DFT results

Task: estimate the DFT (PBEsol) result for the (11-20) surface of Zr9O2N4 [P-3c1].
Answer: surface energy 2.5 J m⁻²

Q: What does DFT (r2SCAN) give for the lead zirconium oxide PbZr$_{3}$O$_{7}$ [P2$_{1}$/m, No. 11]?
A: The D$_{calc}$ is 6.03 g/cc, the energy relative to competing phases is 58 meV per atom and the atomization energy per atom is 6.85 eV per atom.

Task: estimate the hybrid DFT (HSE06) result for ordered AgAlTe$_{1.5}$S$_{0.5}$ [C2, No. 5].
Answer: calculated minimum direct band gap 2.16 eV and calculated E$_{g}$^SOC 2.03 eV

Task: estimate the DFT (r2SCAN) result for La2CuAl7 [I4/mmm].
Answer: net spin moment 0.0 μ_B/atom

Q: What does DFT (r2SCAN) give for the silver beryllium tin telluride Ag$_{2}$BeSnTe$_{4}$ [I-4, No. 82] (elements: metals)?
A: The lowest energy change on exchanging the positions of two dissimilar atoms is 0.74 eV.

Q: What does DFT (PBEsol) give for the (11-22) surface of Mn5Si3-type Zr5Si3 [P63/mcm]?
A: The work function φ is 3.7 eV.

Task: estimate the G0W0@r²SCAN (with r²SCAN's spin-orbit coupling added) result for Ag2 Rb1 S4 Sb1 [P3$_{2}$21, No. 154].
Answer: calculated offset of the smallest direct gap above the band gap in G0W0 with SOC 0.12 eV

Q: What does HSE06 with spin-orbit coupling where it matters, over all directions give for rutile tin dioxide?
A: The conduction-band effective mass is 0.24 m₀.
When SnO2 (P42/mnm) is measured, the electron mass is 0.3 m_e (density-of-states).

Q: What does r²SCAN+rVV10 give for Hf1 P1 Si1 [P4/nmm, No. 129]?
A: The atomic volume is 17 Å3/atom.

Q: What does DFT (r2SCAN) give for B1 Ga31 O48 (110) [P1, No. 1]?
A: The surface energy is 1.3 J m⁻².

Task: estimate the r²SCAN+rVV10 result for CsAgSe4 [P212121].
Answer: atomic volume 30 Å3/atom
As measured, it has a volume of 30.79 Å³/atom (diffraction).

Q: What does r²SCAN+U give for Li16 Mn7 O48 Te8 W1 [P1, No. 1]?
A: The highest magnetic moment on any atom is 3.30 μ_B, the magnetic polarization J is 0.35 T and the energy gain of the FM state over the most stable alternative spin configuration is 2 meV per magnetic atom.

Q: What does hybrid DFT (HSE06) give for Br2 Cd1 Cs1 N1 O3 [P6$_{3}$/mmc, No. 194]?
A: The calculated minimum direct band gap is 4.86 eV.

Q: What does DFT (r2SCAN) give for Na2 Nb1 O12 P3 Zn1 (010) [Cc, No. 9]?
A: The surface energy is 0.9 J m⁻².

Task: estimate the r²SCAN+U+rVV10 result for trirutile Ta$_{2}$VO$_{6}$.
Answer: net spin moment 0.0 μ_B/atom

Q: What does a Pourbaix diagram (r²SCAN, with tabulated energies of ions and oxides) give for the cobalt nickel silicide CoNi$_{7}$Si$_{8}$ [P-1, No. 2] (pH: 0)?
A: The Pourbaix decomposition energy at pH 0 and 1.23 V is 5.67 eV per atom, the mole fraction of constituent elements other than O and H leached or evolved as gas at 1.23 V, pH 0 is 100 % and the Pilling–Bedworth ratio for the O-containing solids formed at pH 0 and 1.23 V is 0.0.